DFT results

## tetragonal Cs2CuAuBr6 (space group I4/mmm)
DFT (LDA) results
theoretical largest energy gap near the Fermi level: 1.575 eV
theoretical HOMO-LUMO gap: 0.637 eV

## triclinic Pb4Hf2Ti2SeO11 (space group P1), distant pair
DD-r2SCANH results
theoretical largest energy gap near the Fermi level: 4.454 eV
theoretical HOMO-LUMO gap: 4.454 eV

## rhombohedral Y4Sc3InN8 (space group R3m)
DFT-HSE06 results
theoretical largest energy gap near the Fermi level: 1.270 eV
theoretical HOMO-LUMO gap: 1.270 eV

## rhombohedral NaAg2SbBr6 (space group R3), neutral Br vacancy (VBr) (site 1 of 2), 30-site supercell
HISS results
theoretical largest energy gap near the Fermi level: 1.942 eV
theoretical HOMO-LUMO gap: 1.942 eV
net μ_spin per cell: 1 μ_B
maximum local spin moment: 0.432 μ_B

## orthorhombic Cs2AgCl3 (space group Pnma), neutral H interstitial (H_{i}), 48-site supercell
HSEsol results
theoretical largest energy gap near the Fermi level: 1.690 eV
theoretical HOMO-LUMO gap: 1.690 eV
net μ_spin per cell: 1 μ_B
maximum local spin moment: 0.298 μ_B

## monoclinic FeB2O4 (space group C2/c), neutral B on the Fe site (BFe), 28-site supercell
LC-ωPBE results
remark: not the ground state
theoretical largest energy gap near the Fermi level: 8.434 eV
theoretical HOMO-LUMO gap: 8.434 eV
net μ_spin per cell: 11 μ_B
maximum local spin moment: 3.582 μ_B

## paraelectric antimony sulfoiodide
DD-r2SCANH results
theoretical largest energy gap near the Fermi level: 2.414 eV
theoretical HOMO-LUMO gap: 2.414 eV
experiment: band gap = 1.89 eV (paraelectric orthorhombic Pnma, single crystal, 300 K, optical absorption spectroscopy)

## olivine cobalt(III) phosphate, Ni on the Co site (NiCo), dopant: Ni, 25%
DFT-HSE06 results
remark: not the ground state
theoretical largest energy gap near the Fermi level: 1.776 eV
theoretical HOMO-LUMO gap: 1.776 eV

## hexagonal LaH3O3 (space group P63/m), neutral H vacancy (VH), 28-site supercell
r2SCANh results
theoretical largest energy gap near the Fermi level: 2.620 eV
theoretical HOMO-LUMO gap: 2.376 eV
net μ_spin per cell: 1 μ_B
maximum local spin moment: 0.730 μ_B

## γ-gallium selenide (space group R3m), Ag on the Ga site (AgGa) (site 1 of 2), on 1 of 14 sublattice sites
HISS results
theoretical largest energy gap near the Fermi level: 1.145 eV
theoretical HOMO-LUMO gap: 0.439 eV
experiment: undoped GaSe (R3m): band gap = 2.0 eV

## LiNbO3-type ZnGeO3 (space group R3c)
HSEsol results
theoretical largest energy gap near the Fermi level: 3.929 eV
theoretical HOMO-LUMO gap: 3.929 eV

## monoclinic NaSeAsS (space group Cc), neutral S on the Se site (SSe), 32-site supercell
DFT-HSE06 results
theoretical largest energy gap near the Fermi level: 1.797 eV
theoretical HOMO-LUMO gap: 1.797 eV

## triclinic BaBS3 (space group P1), Sr on the Ba site (SrBa) (10-fold site), on 1 of 6 sublattice sites
RS-DDH results
theoretical largest energy gap near the Fermi level: 3.260 eV
theoretical HOMO-LUMO gap: 3.260 eV

## ZrTiSnS6, Br on the S site (BrS) (site 1 of 2) in a sheet, on 1 of 24 sublattice sites
DFT-r2SCAN results
theoretical largest energy gap near the Fermi level: 0.882 eV
theoretical HOMO-LUMO gap: 0.000 eV

## monoclinic BiSb3S6 (space group P21/m)
DFT-HSE06 results
theoretical largest energy gap near the Fermi level: 1.478 eV
theoretical HOMO-LUMO gap: 1.478 eV

## trigonal GeSi3 (space group P31m), neutral Ge vacancy (VGe) (site 2 of 2), 72-site supercell
DFT-HSE06 results
remark: doubtful
theoretical largest energy gap near the Fermi level: 0.305 eV

## tetragonal CZTS (space group I-4), C on the S site (CS), on 1 of 16 sublattice sites
DD-PBE0 results
theoretical largest energy gap near the Fermi level: 0.411 eV
theoretical HOMO-LUMO gap: 0.000 eV

## orthorhombic Ga7AlP6As2 (space group Cmm2), B on the Ga site (BGa) (site 5 of 5), dopant: B, 14.3%
evGW@r2SCAN results
theoretical largest energy gap near the Fermi level: 1.667 eV
theoretical HOMO-LUMO gap: 1.667 eV

## rhombohedral strontium stannate (space group R-3c)
DFT-HSE06 results
theoretical largest energy gap near the Fermi level: 3.491 eV
theoretical HOMO-LUMO gap: 3.491 eV
experiment: SrSnO3 (perovskite, Pnma): optical gap = 4.06 eV

## tetragonal KLaTi2O6 (space group P4/mmm), N on the O site (NO) (site 3 of 3), dopant: N, 16.7%
DFT-HSE06 results
theoretical largest energy gap near the Fermi level: 1.364 eV
theoretical HOMO-LUMO gap: 0.000 eV
net μ_spin per cell: 1 μ_B
maximum local spin moment: 0.613 μ_B

## CoAlCl6, atomically thin sheet
DFT-HSE06 results
theoretical largest energy gap near the Fermi level: 3.647 eV
theoretical HOMO-LUMO gap: 3.647 eV

## rhombohedral cadmium oxide (space group R3m)
CAM-B3LYP results
theoretical largest energy gap near the Fermi level: 3.957 eV
theoretical HOMO-LUMO gap: 3.957 eV
experiment: CdO (Fm-3m): optical gap = 2.3 eV (direct)

## monoclinic InGaAl3N5 (space group Cm), Zn on the Al site (ZnAl) (site 2 of 3), on 1 of 9 sublattice sites
DFT-r2SCAN results
theoretical largest energy gap near the Fermi level: 2.381 eV
theoretical HOMO-LUMO gap: 0.000 eV

## cadmium iodide, atomically thin sheet
HSE12 results
theoretical largest energy gap near the Fermi level: 3.799 eV
theoretical HOMO-LUMO gap: 3.799 eV